K3ScSi2O7 (P63/mmc): theory against experiment

Volume. Calculations give 14.41 Å³/atom with PBE0, 14.41 Å³/atom with r2SCAN meta-GGA and 14.29 Å³/atom with r2SCAN+rVV10. In the lab it is 14.28 Å³/atom (diffraction).